Computed values

## MgTiPt2 (P4/mmm)
PET-OMat-S (machine-learned potential) results
G_Hill: 49.57 GPa
polycrystalline Young's modulus (Hill): 131.8 GPa
single-crystal elastic constant C11: 159.6 GPa
single-crystal elastic constant C12: 98.06 GPa
single-crystal elastic constant C13: 117.5 GPa
single-crystal elastic constant C33: 188.4 GPa

## Y2IrNi3 (R-3m, rhombohedral)
DFT-r2SCAN results
density ρ: 9.591 g cm⁻³
average nearest-neighbor distance: 2.682 Å
length of lattice vector a: 5.044 Å
lattice constant c: 12.87 Å
Y-site bond length averaged over the 16 nearest neighbours: 3.032 Å

## Sc4Zr2Al2ON (I4/mmm, tetragonal)
DFT-r2SCAN results
single-crystal elastic constant C33: 217.2 GPa
single-crystal elastic constant C44: 65.37 GPa
Voigt-Reuss-Hill Poisson ratio ν_VRH: 0.257
isotropic aggregate VP: 7.101 km s⁻¹
speed of sound (shear waves, polycrystal): 4.062 km s⁻¹
elastic-constant Debye temperature TD: 522.2 K

## LaSc2H3At6 (Cm, monoclinic)
r²SCAN+D3(BJ) results
remark: without LO-TO splitting
highest-frequency Γ mode without LO–TO splitting: 921 1/cm

## NaBrCl2 (R-3m, rhombohedral)
DFT-r2SCAN results
remark: doubtful: it relaxed to a cell whose proportions differ from the given one's by over 8%
computed band gap: 2.22 eV

## delafossite AgAlO2 (R-3m, rhombohedral)
PET-MAD-S 1.6 (machine-learned potential) results
volume per atom: 11.0 Å³ per atom
experiment: AgAlO2 (P63/mmc): volume 11.09 Å³/atom (diffraction)

## Ag3Bi (Pmmn)
DFT-HSE06 results
computed band gap: 0.00 eV

## SrZn2 (Cmmm, orthorhombic)
DFT (LDA) results
remark: doubtful: the cell's symmetry or starting geometry may have kept it from a lower structure
N(E) within ~0.4 eV of EF: 0.705 states/eV per atom